Simulation summary

According to r2SCAN, NdCoSi3 (I4mm) has a V/N of 16.2 A^3/atom.

At the r2SCAN level, intermetallic Mg8PdSn2 (Immm) shows a V/N of 21.6 A^3/atom.

According to r2SCAN+rVV10, the sodium yttrium zinc selenide NaYZnSe3 (P2_1/m) has a V/N of 25.6 A^3/atom.

According to r2SCAN, the yttrium aluminum silicide Y2AlSi (Amm2) has a V/N of 23.5 A^3/atom.

At the r2SCAN+rVV10 level, the sodium strontium aluminum arsenide Na3Sr3AlAs4 (P6_3mc) shows a V/N of 27.1 A^3/atom.

At the r2SCAN level, ZrPdSb (Pnma) shows a V/N of 19.7 A^3/atom. When it is measured, the volume is 19.17 Å³/atom (diffraction).

According to r2SCAN, the calcium hafnium oxide CaHfO3 (Cmcm) has a V/N of 12.9 A^3/atom.

According to r2SCAN, the strontium ruthenium silicide SrRu2Si2 (Fddd) has a V/N of 19.3 A^3/atom.